Simulation summary

InCuTe2 (I-42d) by revPBE -> P-wave velocity 3.37 km/s, transverse sound velocity vt 1.83 km/s, Debye temperature TD 189 K; vs experimental value: longitudinal speed of sound 3.516 km/s (polycrystal, 295 K, ultrasonic pulse-echo), transverse speed of sound 1.853 km/s (polycrystal, 295 K, ultrasonic pulse-echo), Debye temperature 191 K (calorimetric, low-temperature heat capacity)
Bi2Mg2Ca (P-3m1) by r2SCAN+rVV10 -> formation energy from the elements -0.70 eV per atom